Simulation summary

With rVV10, we obtain for monoclinic Au2P2SeS3 [Cm] (remark: doubtful: the cell and its end members may not have kept one structure) a formation energy referenced to the Pm phases of AuPS2 and AuPSe2 of 18.19 meV/atom.
With SCAN+rVV10, we obtain for w-aluminium nitride (+0.5% uniaxial deformation along [0001]) a volume per atom of 10 Å³ per atom. In experiments on unstrained AlN (P63mc), the volume is 10.43 Å³/atom (diffraction).
Calculations on rhombohedral Al5AsSb4 [R3m] with HSE06 yield a volume per atom of 28 Å³ per atom.
Calculations on tetragonal Si4CGe3 [P-4m2] with HSE12 (remark: without LO-TO splitting) yield a maximum zone-center phonon frequency (no LO-TO splitting) of 603 cm⁻¹.
Calculations on trigonal RbMgInCl6 [P312] with r2SCAN yield a static relative permittivity of 6.
With PBEsol, we obtain for triclinic Sr2TlInBr5Cl [P1] a shear sound speed (polycrystalline) of 1.083 km s⁻¹ and an elastic Debye temperature θD of 109.5 K.
Calculations on orthorhombic Zr3CuAu5Al3 [Imm2] with HSEsol+SOC yield an average DOS within approximately ±0.4 eV of the Fermi level of 0.227 states/eV per atom.
With r2SCAN, we obtain for tetragonal K2Ba2BiSb [P-4m2] ((100) biaxial strain, ε = -0.75%) (remark: without LO-TO splitting) a maximum zone-center phonon frequency (no LO-TO splitting) of 129 cm⁻¹.
Calculations on hexagonal HfTe [P-6m2] (P = 8 GPa) with HSE06 yield an average DOS within approximately ±0.2 eV of the Fermi level of 0.079 states/eV per atom.
With PBEsol, we obtain for orthorhombic Ba4PCl5 [Immm] a volume per atom of 35 Å³ per atom.
With TASK, we obtain for hexagonal BaNiS3 [P6_3/mmc] a calculated energy band gap of 0.0 eV.
Calculations on monoclinic CsRbNa2BrCl3 [Cm] with PBEsol yield a formation energy of -1.9 eV atom⁻¹.
With r2SCAN, we obtain for tetragonal Ti2SiGeO8 [I-4m2] a volume per atom of 10 Å³ per atom.
With HSE06, we obtain for rhombohedral In3Ga4P6As [R3m] ((0001) biaxial strain, ε = +3%) a lattice strain Δd/d0 of the (0001) planes of -1.389 %.
Calculations on Au4Al [I4/m] with vdW-DF-cx (remark: doubtful: it includes the strain energy of another functional's geometry) yield a formation energy of -0.2 eV atom⁻¹.
Calculations on tetragonal Zr2As [I4/mmm] (+2% strain along the [001] axis, no transverse cell relaxation) with r2SCAN yield an average nearest-neighbor distance of 2.818 Å, a minimum distance from Zr to its nearest neighbors of 2.788 Å and a largest Zr–ligand distance in the first coordination shell of 2.903 Å.
With r2SCAN, we obtain for orthorhombic Tl2PdCl3Br [Amm2] (+1.6% uniaxial deformation along [001]) a volume per atom of 32 Å³ per atom.
With LAK, we obtain for trigonal MgCd2SSe2 [P3m1] (remark: doubtful: it includes the strain energy of another functional's geometry) a formation energy of -0.9 eV atom⁻¹.
Calculations on tetragonal Zr2Zn2Ag2InAl [P-4m2] with MACE-MPA-0 (machine-learned potential) yield a volume per atom of 18 Å³ per atom.
Calculations on Cr6PdPtN2 [Fm-3m] (+6.75% shear strain between [001] and [110]) with r²SCAN+rVV10 yield an average DOS within approximately ±0.2 eV of the Fermi level of 0.723 states/eV per atom, a spin polarisation of the electronic states near the Fermi level of 32.84 % and a highest spin magnetic moment among all atomic sites of 1.564 Bohr magnetons.
Calculations on rhombohedral Li2AgBiBr6 [R3] (fixed Li2AgBiCl6 cell) with optB88-vdW yield a calculated energy band gap of 2.6 eV.
Calculations on rhombohedral Cd3Zn2S4Se [R3m] with Stillinger-Weber (force field) (remark: without LO-TO splitting) yield a maximum zone-center phonon frequency (no LO-TO splitting) of 444 cm⁻¹.
With HISS, we obtain for tetragonal Fe2PtPd [P4/mmm] (biaxially strained by +2.4% in the (001) plane, cell otherwise fixed) (remark: doubtful: it relaxed to a cell whose proportions differ from the given one's by over 8%) a calculated energy band gap of 0.0 eV.
With LDA, we obtain for Sr3SeTe2 [P-3m1] a reciprocal of the direction-averaged inverse hole effective mass of 0.353 m0, a G_VRH of 25.74 GPa, a Young's modulus (Voigt–Reuss–Hill average) of 64.27 GPa, an elastic constant C11 of 74.60 GPa and an elastic constant C12 of 21.93 GPa.
With LDA, we obtain for 1T-VSe2 [P-3m1] a magnetization M of 0.1 Bohr magnetons per atom.
With HISS, we obtain for cubic dicobalt silicide [Fm-3m] a calculated energy band gap of 0.0 eV. In the lab, Co2Si (Pnma) shows a band gap of 0 eV (metallic, no gap).
With r2SCAN, we obtain for hexagonal Re9C2N [P-62m] a volume per atom of 12 Å³ per atom.
Calculations on rhombohedral Mg2SSe [R-3m] ((0001) biaxial strain, ε = -0.5%) with PET-OMAD-S+D3(BJ) (machine-learned potential) yield an E_strain of 0.419 meV/atom and an average in-plane stress (σxx + σyy)/2 (tensile > 0) of -0.752 GPa.
With PBEsol+DMFT, we obtain for tetragonal Ti4Ta4SeS3 [I4mm] a highest long-lived on-site d-electron moment in the paramagnetic (PM) phase of 0.092 Bohr magnetons, a max. instantaneous d moment of 1.570 Bohr magnetons and a quasiparticle mass renormalisation of 1.085.
Calculations on InAl3N2As2 [P3m1] with PBEsol yield a volume per atom of 17 Å³ per atom.
Calculations on Cu2ZnSiS2Te2 [C2] with r2SCAN (remark: without LO-TO splitting) yield a maximum zone-center phonon frequency (no LO-TO splitting) of 458 cm⁻¹.
Calculations on rhombohedral Li4ZnN2 [R-3m] with TM yield a formation energy of -0.4 eV atom⁻¹.